Volume, by material and method

Tl (P63/mmc)
- calculated, PBE: 31.15 Å³/atom
- calculated, PBEsol: 28.6 Å³/atom
- calculated, rSCAN: 29.94 Å³/atom
- calculated, r2SCAN: 30.1 Å³/atom
- calculated, r2SCAN+D3: 29.31 Å³/atom
- expt.: 28.57 Å³/atom (297 K, diffraction)
- expt.: 28.04 Å³/atom (5 K, diffraction)

C18H18N2O6 (P-1)
- calculated, r2SCAN+rVV10: 9.02 Å³/atom
- expt.: 10.01 Å³/atom (294 K, diffraction)
- expt.: 9.24 Å³/atom (120 K, diffraction)

Ba3InS4Cl (I4/mcm)
- calculated, PBEsol: 27.11 Å³/atom
- calculated, PBE0: 28.33 Å³/atom
- calculated, PBE: 28.81 Å³/atom
- calculated, r2SCAN: 28.46 Å³/atom
- calculated, LDA: 26.13 Å³/atom
- expt.: 27.93 Å³/atom (296 K, diffraction)

Tl3BS3 (P21/m)
- calculated, the RPA on the volume (on r2SCAN's orbitals): 24.87 Å³/atom
- calculated, r2SCAN: 26.02 Å³/atom
- calculated, r2SCAN+rVV10: 24.69 Å³/atom
- calculated, PBE: 28.06 Å³/atom
- expt.: 24.98 Å³/atom (diffraction)